Calculated properties

cubic GaMn2Nb in Fm-3m, collinear AFM, moments changing sign from one (111) plane to the next
functional: PBEsol
density of states within about 0.4 eV of the Fermi level: 1.379 states/eV per atom
largest spin moment on one atom: 0.000 μB
energy relative to the ferromagnetic start: 109.0 meV per Mn atom

ScRuCuSn in F-43m
functional: LAK
volume: 17 Å³ per atom

monoclinic SbGa3Se4Te2 in Cm
functional: evGW0@r²SCAN
computed smallest direct gap: 2.068 eV

MnNi2Al5 in I4/mmm
functional: PBEsol
density of states within about 0.2 eV of the Fermi level: 0.333 states/eV per atom
spin polarisation near the Fermi level: -6.62 %
largest spin moment on one atom: 2.348 μB
magnetocrystalline anisotropy (positive for an easy axis): 0.004 meV/atom
magnetocrystalline anisotropy per volume (positive for an easy axis): 0.051 MJ/m³
orbital moment of the most magnetic element: 0.013 μB

RhCo3Ag3Au in P-4m2, on the lattice of RhCo3Ag3Cu
functional: PBEsol
magnetic moment: 0.7 μB per atom

trigonal TiAg2N2 in P-3m1
functional: HSE06
density of states within about 0.2 eV of the Fermi level: 0.152 states/eV per atom

trigonal In3CuAg8 in P3m1
functional: HSE06
density of states within about 0.4 eV of the Fermi level: 0.227 states/eV per atom

trigonal Pt3Hf2Si4 in P-3m1
functional: PBEsol
density of states within about 0.2 eV of the Fermi level: 0.366 states/eV per atom

cubic Cr7Ge in Pm-3, (111) in-plane biaxial strain of -2%
functional: HISS
density of states within about 0.2 eV of the Fermi level: 0.441 states/eV per atom
energy relative to the unstrained cell: 4.977 meV/atom
mean in-plane stress, positive in tension: -4.277 GPa

trigonal Ba3SSe2 in P-3m1, +2% biaxial (11-20) strain at constant perpendicular cell length
functional: PBEsol0
computed band gap: 3.5 eV

orthorhombic HgCdS2 in Pna2_1
functional: HSE06
computed smallest direct gap: 1.289 eV
hole mass (harmonic mean over directions): 0.311 m_e

orthorhombic AlFe14Mn in Cmmm
functional: MACE-MPA-0 (machine-learned potential)
volume: 12 Å³ per atom

monoclinic Al2In3Sb5 in C2/m
functional: r²SCAN
mean distance from the Sb site to its 6 nearest neighbours: 2.980 Å

cubic AuPF6 in F-43m
functional: HSE06
computed band gap: 3.3 eV

RbPbP in P63mc
functional: LDA
remark: doubtful: it includes the strain energy of another functional's geometry
formation energy: -0.3 eV per atom

tetragonal Pt2ScY in P4/mmm
functional: PET-OMAD-S (machine-learned potential)
elastic constant C44: 44.55 GPa
Poisson's ratio (Hill average): 0.353
longitudinal speed of sound in a polycrystal: 3.916 km/s
transverse speed of sound in a polycrystal: 1.864 km/s
elastic Debye temperature: 234.5 K

β-Ta2N, ε_[1-100] = -1.2%, uniaxial
functional: HSE12
computed band gap: 0.0 eV
lab value: unstrained Ta2N (phase not stated): band gap 0 eV (metallic, no gap)

triclinic C8H26Al2N4 in P-1, at a pressure of 3 GPa
functional: HSE06+D3(BJ)
computed band gap: 5.1 eV

monoclinic C4H3Cl2NS in P2_1/c, at a pressure of 6 GPa
functional: PET-OMAD-S+D3(BJ) (machine-learned potential)
remark: without LO-TO splitting
highest zone-center phonon: 3191 cm⁻¹

monoclinic NbTiSe2Te2 in C2/m
functional: r²SCAN+D3(BJ)
density: 6.184 g/cm³
mean distance to the nearest neighbour: 2.636 Å
lattice constant a: 27.31 Å
lattice constant b: 3.583 Å
lattice constant c: 6.224 Å
β of the conventional cell: 102.4 °

hexagonal InZnTm in P6_3/mmc
functional: PBEsol
magnetic moment: 0.4 μB per atom

rocksalt SnSe
functional: rMS-RPBEl
volume: 27 Å³ per atom
lab value: volume 27.27 Å³/atom (diffraction)

orthorhombic PtAgMo in Cmmm
functional: HSE06
volume: 16 Å³ per atom

cubic MgTe in F-43m
functional: PBEsol
computed band gap: 2.3 eV
lab value: band gap 3.6 eV